Computed values

BN (No. 42), +1% biaxial strain in the (010) plane, other dimensions held by HSE06 → calculated minimum direct band gap 5.832 eV [experimental value: BN (hexagonal (h-BN), P63/mmc): smallest direct gap = 6.4 eV (film, 300 K, photocurrent spectroscopy)]
B1 BaSe by GW (G₀W₀@PBE) → calculated minimum direct band gap 3.283 eV [experimental value: smallest direct gap = 3.66 eV (NaCl type, single crystal, 2 K, direct gap at X point)]
antifluorite Li₂Se (No. 225) by MS2 → calculated minimum direct band gap 4.156 eV
CdTe, +1.5% biaxial strain in the (001) plane, other dimensions held by B3PW91 → calculated minimum direct band gap 1.715 eV [experimental value: unstrained CdTe (F-43m): band gap = 1.49 eV (300 K)]